First-principles data

Within r2SCAN, monoclinic Na2W4O13 (C2) is found to have a high-frequency dielectric constant of 4.04, a lowest Γ-point optical vibrational wavenumber of 65 cm^-1, a highest zone-centre vibrational frequency including the LO shift of 982 cm^-1 and a mean wavenumber of the polar vibrational modes of 199 cm^-1.

rhombohedral SrGaAsO (R3m) was studied in HSE06, where its calculated bandgap energy equals 1.94 eV.

hexagonal ZrInH (P-6m2) was studied in isotropic Eliashberg theory in r2SCAN, where its isotropic Eliashberg Tc equals 0.0 K.

HfNb2C3 (P-3m1) (wavelength: 633, thickness: 10) was studied in PBEsol, where its b* value equals -3, its CIELAB chroma equals 7, its solar-weighted absorptance of a planar surface equals 46 %, its visible light transmission (VLT) at 10 nm film thickness equals 46 %, its bandwidth of hyperbolic dispersion equals 0.00 eV and its reflectance contrast between polarisations at 633 nm equals 2 points.

monoclinic Sr3SnGeN2 (P21/m) was studied in r2SCAN+rVV10, where its enthalpy of formation equals -0.83 eV per atom.

La2FeN3 (Immm) was studied in r2SCANh, where its r2SCANh band gap equals 0.95 eV and its minimum direct gap minus fundamental gap from r2SCANh equals 0.22 eV.

Within r2SCAN, orthorhombic LiF (Cmc21) (remark: without LO-TO splitting) is found to have a highest-frequency Γ mode without LO–TO splitting of 632 cm^-1. In the lab, LiF (Fm-3m) shows a highest zone-centre phonon of 305.2 cm⁻¹.

rhombohedral Sr2BiNbO6 (R3) was studied in r2SCAN, at 0 K, by one route, where its spontaneous polarisation equals 62.5 μC cm⁻².

Within r2SCAN, tetragonal LaRuRhP2 (I-4m2) is found to have a calculated bandgap energy of 0.00 eV.

hexagonal ordered Ta0.5Nb0.5S2 (P-6m2) was studied in r2SCAN+rVV10, where its crystal density equals 5.71 g/cm³ and its electronic DOS g(EF) equals 0.65 per eV per atom.

NbIr (P4/mmm) was studied in r2SCAN, where its cell volume per atom equals 15.8 Å³ per atom. In the lab, it shows a volume of 15.65 Å³/atom (diffraction).

Within PBEsol, tetragonal W4CrSiB2 (I4/mcm) (wavelength: 633, thickness: 10) is found to have a b* value of 7, a CIELAB chroma of 11, a solar-weighted absorptance of a planar surface of 33 %, a visible light transmission (VLT) at 10 nm film thickness of 32 %, a bandwidth of hyperbolic dispersion of 0.00 eV and a reflectance contrast between polarisations at 633 nm of 2 points.

Within r2SCAN, chalcopyrite CdGeP2 (I-42d) (gap: HSE06, wavelength: 589, thickness: 500) is found to have a calculated Kane energy parameter of the lowest vertical band-to-band transition of 4.37 eV.

Within r2SCAN, for the best-conducting or the mean polarisation, cubic Mg3Pd4Pb (Im-3m) is found to have a lowest plasmon energy ħω_p (highest-conductivity or averaged polarization) of 11.92 eV.

Within a learned potential, on a structure that the potential relaxed and DFT didn't, tetragonal Li4MgIr2 (P4/mbm) is found to have a volume after relaxation with a machine-learning interatomic potential instead of DFT of 15.44 Å³ per atom, a ΔEf with both energy and relaxation from an ML potential instead of DFT of -0.066 eV per atom and a MLIP energy above competing phases (MLIP-relaxed structure, no DFT relaxation) of 106 meV per atom.

triclinic Si3Cl4F6 (P-1) was studied in r2SCAN+rVV10 with independent particles and HSE06's gap, at long wavelengths, where its zero-frequency birefringence at the independent-particle level equals 0.118 and its zero-frequency IPA refractive index n(0) equals 1.57.

tetragonal MgHg2 (I4/mmm) was studied in r2SCAN, where its enthalpy of formation equals -0.13 eV per atom. In the lab, MgHg2 (I4/mmm) shows a formation enthalpy of -60.5 kJ/mol, or -0.209 eV/atom (298 K, Knudsen effusion mass spectrometry).

PbSnI4 (P2/m) was studied in r2SCAN, where its electron effective mass m* equals 0.37 m0.

Within HSE06, trigonal Sr2SF2 (P-3m1) is found to have a calculated lowest direct bandgap of 4.72 eV.

orthorhombic NaCaBi (Pnma) was studied in r2SCAN, where its electronic contribution to the dielectric constant from r2SCAN equals 9.83.

Within r2SCAN+rVV10, CsH (Pm-3m) is found to have a crystal density of 4.17 g/cm³, a decomposition energy ΔEd (compound minus competing phases) of -73 meV per atom and an atomisation energy per atom of 1.86 eV per atom. As measured, CsH (Fm-3m) has a cohesive energy of 82 kcal/mol (atomization energy per formula unit). As measured, CsH (cubic, Fm-3m) has a density of 3.41 g/cm³.

Within r2SCAN, hexagonal Re3N (P-6m2) is found to have an intrinsic resistivity at 300 K of 14.4 μΩ-cm.

Within anisotropic Eliashberg theory in PBEsol, pyrite-type PtBi2 (Pa-3) is found to have a superconducting critical temperature Tc (anisotropic Migdal–Eliashberg) of 0.0 K. Measurements on it find a superconducting temperature of 0.15 K (β).

Li7BaCd (P4/mmm) (element: Ba) was studied in a learned potential, harmonic, on a structure that the potential relaxed and DFT didn't, where its lowest Γ-point optical phonon frequency from a machine-learned potential (negative if imaginary) equals 35 cm^-1, its highest Γ-point phonon frequency without LO-TO splitting (machine-learning potential) equals 342 cm^-1, its phonon ω_min over cell-doubling q (ML potential, < 0 if imaginary) equals -34 cm^-1, its wavenumber of the largest imaginary mode from a machine-learned force field (written as negative, 0 if absent) equals -34 cm^-1 and its highest phonon frequency from a machine-learned interatomic potential equals 347 cm^-1.